Calculated properties

cesium antimonide Cs2Sb in Pnma by r2SCAN+rVV10 → formation enthalpy -0.6 eV atom⁻¹
CoNi2Cu intermetallic in P4/mmm by r²SCAN → formation enthalpy 0.1 eV atom⁻¹
Si3N4 in R3c by r²SCAN → formation enthalpy -1.1 eV atom⁻¹; vs expt.: Si3N4 (P63): formation enthalpy -828 kJ/mol, or -1.226 eV/atom (powder, 298.15 K, fluorine combustion calorimetry)
lead platinum aluminum oxide PbPt2Al4O11 in P6_3mc by r²SCAN → formation enthalpy -2.1 eV atom⁻¹
scandium titanium carbide ScTi3C4 in Pm-3m by r²SCAN → formation enthalpy -0.8 eV atom⁻¹
L12 Ni3Pt in Pm-3m by r²SCAN → formation enthalpy -0.1 eV atom⁻¹
tantalum tungsten silicide Ta4WSi3 in I4/mcm by r²SCAN → formation enthalpy -0.6 eV atom⁻¹
Be2AlAsSe2 in Cmc2_1 by HSE06 → formation enthalpy -0.8 eV atom⁻¹
NiAs-type MgTe in P63/mmc by PBEsol → formation enthalpy -0.8 eV atom⁻¹; vs expt.: MgTe (wurtzite (B4), P63mc): formation enthalpy -208 kJ/mol (298 K)
Na3Mg6Sc(PO4)6 in R-3c by r²SCAN → formation enthalpy -2.8 eV atom⁻¹
lithium magnesium sulfide Li3MgS8 in R-3 by r²SCAN → formation enthalpy -0.7 eV atom⁻¹
CaPrCo4P4 in P4/mmm by r²SCAN → formation enthalpy -0.9 eV atom⁻¹
NpWO6 in I4/m by r2SCAN+U → formation enthalpy -2.6 eV atom⁻¹
Cu2MgMn3O8 in R-3m by r2SCAN+U → formation enthalpy -1.8 eV atom⁻¹
Sc3Hf2Ti2Ge2N10 in P-3m1 by r2SCAN+rVV10 → formation enthalpy -1.6 eV atom⁻¹
Pb2CrVO7F in P2_1 by r2SCAN+U → formation enthalpy -2.0 eV atom⁻¹
GaP3N6 in P1 by r²SCAN → formation enthalpy -0.4 eV atom⁻¹
nickel iridium sulfide NiIr2S4 in Fd-3m by r²SCAN → formation enthalpy -0.5 eV atom⁻¹
γ-NaAsSe2 in Pc by r2SCAN+rVV10 → formation enthalpy -0.6 eV atom⁻¹
MgCo6Si6 in P6/mmm by r²SCAN → formation enthalpy -0.3 eV atom⁻¹
Sc3Se4 in R-3m by r²SCAN → formation enthalpy -1.9 eV atom⁻¹
CdGeP2 in Pna21 by r²SCAN → formation enthalpy -0.2 eV atom⁻¹; vs expt.: CdGeP2 (I-42d): formation enthalpy -97.2 kJ/mol
InTeBr in P3m1 by r2SCAN+rVV10 → formation enthalpy -0.7 eV atom⁻¹
AcCd2 intermetallic in Imma by r²SCAN → formation enthalpy -0.4 eV atom⁻¹